Formula; Space group; System; Theory; Remark; Result; lab value
Nb2WCo9; #160; neutral Nb monovacancy (site 2 of 2), 36-atom simulation cell; r²SCAN+rVV10; -; "electronic density of states near the Fermi level (within about 0.4 eV) 0.687 states/eV per atom; electron spin polarization in an energy window around EF -52.53 %; total spin moment ms of the cell 21.43 μB; largest single-site spin moment (m_max) 1.483 μB"; -
Ca2TiPt3Si4; #115; neutral Si monovacancy (site 1 of 3), 40-atom simulation cell; DFT-PBEsol; -; electronic density of states near the Fermi level (within about 0.4 eV) 0.496 states/eV per atom; -
Au2Cu4Sn3Bi3; #156; Ag substituting for Au (next to 6 Bi and 2 Cu), 1 of 6 replaced; DFT-PBEsol; -; electronic density of states near the Fermi level (within about 0.4 eV) 0.410 states/eV per atom; -
Hf3TiSSe7; #156; neutral interstitial Li atom, 36-atom simulation cell; rVV10; -; electronic density of states near the Fermi level (within about 0.4 eV) 0.293 states/eV per atom; -
Ti4AlSiN2; #187; neutral N-on-Si antisite defect, 32-atom simulation cell; DFT-HSE06; -; electronic density of states near the Fermi level (within about 0.4 eV) 0.326 states/eV per atom; -
In4N3P; #156; Cd substituting for In (site 2 of 4), 1 of 16 replaced; DFT-HSE06; -; electronic density of states near the Fermi level (within about 0.4 eV) 0.064 states/eV per atom; -
Nb2PtPd9; #123; neutral Pt-on-Pd antisite defect (site 3 of 4), 24-atom simulation cell; DFT-HSE06; -; electronic density of states near the Fermi level (within about 0.4 eV) 0.311 states/eV per atom; -
Ta4CN; C2/m; -; WC; -; electronic density of states near the Fermi level (within about 0.4 eV) 0.367 states/eV per atom; -
Zr5S2; P-1; -; DFT-PBEsol; -; electronic density of states near the Fermi level (within about 0.4 eV) 0.732 states/eV per atom; -
Ti3Pt4Si4; #12; As substituting for Si (next to 6 Pt and 3 Ti), 1 of 12 replaced; DFT-r2SCAN; -; electronic density of states near the Fermi level (within about 0.4 eV) 0.489 states/eV per atom; -
TaW3; P4/mmm; Zr substituting for Ta, 1 in 8; DFT-HSE06; -; electronic density of states near the Fermi level (within about 0.4 eV) 0.347 states/eV per atom; -
Ba2ScRuO6; #225; -; DFT-r2SCAN; not the ground state; "electronic density of states near the Fermi level (within about 0.4 eV) 0.058 states/eV per atom; electron spin polarization in an energy window around EF 63.44 %; largest single-site spin moment (m_max) 1.988 μB"; ordered moment = 2.04 μB (for Ru, 3 K, neutron powder diffraction)
Y2PtGa8; #123; neutral interstitial C atom, 44-atom simulation cell; DFT-PBEsol; -; electronic density of states near the Fermi level (within about 0.4 eV) 0.334 states/eV per atom; -
Sr8PtBi5; I-4; neutral Sr vacancy (9-fold site), 28-atom cell; DFT-HSE06; -; electronic density of states near the Fermi level (within about 0.4 eV) 0.147 states/eV per atom; -
Rb2VBr6; #225; neutral interstitial Rb, 36-atom simulation cell; DFT (LDA); -; "electronic density of states near the Fermi level (within about 0.4 eV) 0.400 states/eV per atom; electron spin polarization in an energy window around EF 99.37 %; total spin moment ms of the cell 5 μB; largest single-site spin moment (m_max) 1.268 μB"; -
Ba2MgAu3Ge4; #115; -; DFT-HSE06; -; electronic density of states near the Fermi level (within about 0.4 eV) 0.311 states/eV per atom; -
ThSi2-type YSi2; I41/amd; -; MS0; -; electronic density of states near the Fermi level (within about 0.4 eV) 0.420 states/eV per atom; -
RuNiCu8Al2; #156; neutral Ru-on-Cu antisite defect (site 8 of 8), 36-atom simulation cell; optPBE-vdW; -; electronic density of states near the Fermi level (within about 0.4 eV) 0.582 states/eV per atom; -
InBiO2; #166; -; HSE03; -; electronic density of states near the Fermi level (within about 0.4 eV) 0.118 states/eV per atom; -
TiCoAl; #63; neutral Al monovacancy, 36-atom simulation cell; DFT-r2SCAN; -; electronic density of states near the Fermi level (within about 0.4 eV) 0.775 states/eV per atom; -
La2PdCu3Al4; #115; Sn substituting for Al (site 1 of 3), 1 of 16 replaced; DFT-HSE06; -; electronic density of states near the Fermi level (within about 0.4 eV) 0.529 states/eV per atom; -
Au3SnBi2; #69; -; HISS; -; electronic density of states near the Fermi level (within about 0.4 eV) 0.347 states/eV per atom; -
HfTi5C3N3; #99; neutral C monovacancy (site 3 of 3), 48-atom simulation cell; TM; -; electronic density of states near the Fermi level (within about 0.4 eV) 0.331 states/eV per atom; -
Zr3CuAl3Si2; #157; neutral Zr-on-Cu antisite defect, 54-atom simulation cell; DFT (LDA); -; electronic density of states near the Fermi level (within about 0.4 eV) 0.516 states/eV per atom; -
Hf2InTe4; P2/m; -; HSEsol; -; electronic density of states near the Fermi level (within about 0.4 eV) 0.346 states/eV per atom; -
Zr2TiSe3Te3; #8; Br substituting for Se (next to 3 Zr), 1 of 9 replaced; DFT (LDA); -; electronic density of states near the Fermi level (within about 0.4 eV) 0.410 states/eV per atom; -
La4BiAs2Se; #10; Sb substituting for Bi, 1 of 4 replaced; DFT-PBEsol; -; electronic density of states near the Fermi level (within about 0.4 eV) 0.320 states/eV per atom; -
MgNiP; #194; Te substituting for P, 1 of 8 replaced; AM05; -; electronic density of states near the Fermi level (within about 0.4 eV) 0.452 states/eV per atom; -
AuCu5Sn4; #1; -; DFT-PBEsol; -; electronic density of states near the Fermi level (within about 0.4 eV) 0.313 states/eV per atom; -
Au2CuSn; R3m; Zn substituting for Au (11-fold site), 6.25% Zn; TM; -; electronic density of states near the Fermi level (within about 0.4 eV) 0.336 states/eV per atom; -
V2CoGa; #123; neutral Co-on-Ga antisite defect, 32-atom simulation cell; DFT-PBEsol; -; electronic density of states near the Fermi level (within about 0.4 eV) 1.072 states/eV per atom; -
Pt2Sn3; P63/mmc; -; DFT (LDA); -; electronic density of states near the Fermi level (within about 0.4 eV) 0.322 states/eV per atom; -